Calculated properties

With r2SCAN, we obtain for In-site Fe (FeIn) in NaCl-type indium(II) telluride (1 in 16) (remark: doubtful: the run may have ended in a false, metastable or unconverged electronic or spin state) a lattice parameter a of 6.196 Å, an average distance from the dopant site to its 6 nearest neighbors of 2.870 Å and a volumetric strain based on volume per atom of -1.507 %. With LDA, we obtain for a neutral vacancy on the Mg sublattice (VMg) (site 2 of 2) in monoclinic Sn3CdMg2O6 (space group Cm) (48-atom cell, from the pure elements) (remark: doubtful: it includes the strain energy of another functional's geometry) an E_f of 6.84 eV. With r2SCAN, we obtain for cubic ReSeTe (space group F-43m) (remark: doubtful: the gap is so narrow that the bands may be inverted) a directional harmonic mean hole mass ⟨1/mh*⟩⁻¹ of 0.419 mₑ. With BEEF-vdW, we obtain for the (110) surface of Zr2VTe4 (space group C2/m) (11.2 Å film) a density of states within about 0.2 eV of the Fermi energy of 0.535 states/eV per atom, a near-EF spin polarization of 27.35 % and a largest atomic spin magnetic moment of 2.497 Bohr magnetons. With HSE06, we obtain for BiSbV2O8 (space group Pnc2) a calculated E_gap of 3.28 eV. Measurements on InAs (F-43m) find a volume of 27.79 Å³/atom (diffraction). Calculations on rock-salt indium(III) arsenide (space group Fm-3m) with vdW-DF-cx yield an atomic volume of 23.5 Å³ per atom. Calculations on monoclinic As7P5Te12 (space group Cm) with SevenNet-0+D3(BJ) (machine-learned potential) (remark: doubtful: it relaxed to a cell whose proportions differ from the given one's by over 8%) yield a highest zone-center phonon frequency of the computed cell of 291.6 cm⁻¹. Calculations on a neutral Se vacancy (next to 1 Hf and 2 Zr) in Hf3ZrS4Se4 (space group P2/m) (24-atom cell) with r2SCAN+D3(BJ) yield a mean radial displacement of the defect's first coordination shell (positive outward) of 0.038 Å and a maximum host-atom displacement of 0.120 Å. In experiments on FeCo (Pm-3m), the ordered moment is 2.9 μB (for Fe, ordered alloy, neutron diffraction and magnetometer). With r2SCAN+rVV10, we obtain for B2 FeCo a density of states within about 0.4 eV of the Fermi energy of 0.418 states/eV per atom, a near-EF spin polarization of -36.57 % and a largest atomic spin magnetic moment of 3.077 Bohr magnetons. With r2SCAN+rVV10, we obtain for Fe substituting for Ni in HfCoNiIn (space group F-43m) (1 in 8) a density of states within about 0.4 eV of the Fermi energy of 0.338 states/eV per atom, a near-EF spin polarization of 33.03 %, a total magnetization of the cell of 14.02 Bohr magnetons and a largest atomic spin magnetic moment of 1.516 Bohr magnetons. With HISS+SOC, we obtain for the (010) monoclinic PdPtTe2Se2 surface (space group Pc) (6.5 Å film) (remark: doubtful: it includes the strain energy of another functional's geometry) a γ_surf of -0.14 J m⁻². With r2SCAN, we obtain for Mn substituting for B in zinc-blende BP (space group F-43m) (1 in 27) a lattice parameter a of 4.560 Å, an average distance from the dopant site to its 4 nearest neighbors of 2.110 Å and a volumetric strain based on volume per atom of 1.535 %. With r2SCAN+rVV10, we obtain for an isolated sheet of monoclinic Pt2MnSe6 (space group C2/m) (1 layer) an average nearest-neighbor distance ⟨dNN⟩ of 2.492 Å, a separation of the outermost nuclei along the surface normal of 2.752 Å, a lattice parameter a of 3.641 Å and a unit-cell edge length b of 18.82 Å. With r2SCAN+D3(BJ), we obtain for an isolated sheet of triclinic ZrS2Br2 (space group P-1) (2 layers) a directional harmonic mean hole mass ⟨1/mh*⟩⁻¹ of 3.074 mₑ. With mBEEF, we obtain for the (100) monoclinic Al6AsSb5 surface (space group C2) (12.9 Å film) (remark: doubtful: it includes the strain energy of another functional's geometry) a γ_surf of 0.67 J m⁻². With r2SCAN, we obtain for Nb-site Sc (ScNb) in tetragonal W5NbTa2 (space group P-4m2) (1 in 4) a lattice parameter a of 4.538 Å, a unit-cell edge length c of 6.439 Å, an average distance from the dopant site to its 8 nearest neighbors of 2.825 Å and a volumetric strain based on volume per atom of 0.343 %.